Calculated properties

We ran PET-OMat-S (machine-learned potential) on a (11-20)-oriented surface of ZrTaCN (R3m, no. 160) (9.6 Å thick film) and found that its E_surf is 2.53 J/m2.
When TaW2Mo3 (Cmm2) is calculated with MACE-MPA-0 (machine-learned potential), the modulus of rigidity (Hill average) is 119.1 GPa and the Young's modulus (Voigt–Reuss–Hill average) is 318.4 GPa.
When Cs2Ag4Cl4IBr (Pm, no. 6) is calculated with PBEsol (remark: doubtful), the hole effective mass (harmonic mean over directions) is 1.987 m_0.
We ran HSE03 on Ga3AlS6 (Cm, no. 8) and found that its calculated widest DOS gap near the Fermi level EF is 1.954 eV and its calculated energy separation between the highest filled and lowest empty states is 1.954 eV.
When MoNiSi (F-43m, no. 216) is calculated with PBEsol, the lattice constant a is 5.538 Å.
We ran r²SCAN on MgZnBiSbN4 (I-4m2, no. 119) and found that its near-Fermi-level density of states (DOS, window half-width ≈ 0.4 eV) is 0.165 states/eV per atom.
We ran LDA on Fe3Al (triiron aluminide) (Fm-3m, no. 225) and found that its near-Fermi-level density of states (DOS, window half-width ≈ 0.4 eV) is 1.128 states/eV per atom, its near-EF spin polarization is -5.50 % and its largest local spin magnetic moment μ_spin is 2.234 μB. As measured, it has an ordered moment of 1.5 μB (for Fe).
We ran PBE on InN (indium nitride) and found that its lattice constant a is 3.580 Å and its unit-cell edge length c is 5.788 Å. In the lab, it shows a = 3.54, c = 5.7 Å.